Computed values

[PBEsol] EuF2 [Fm-3m, no. 225]: volume = 15.8 Å³ per atom; vs measured: volume = 16.23 Å³/atom (diffraction)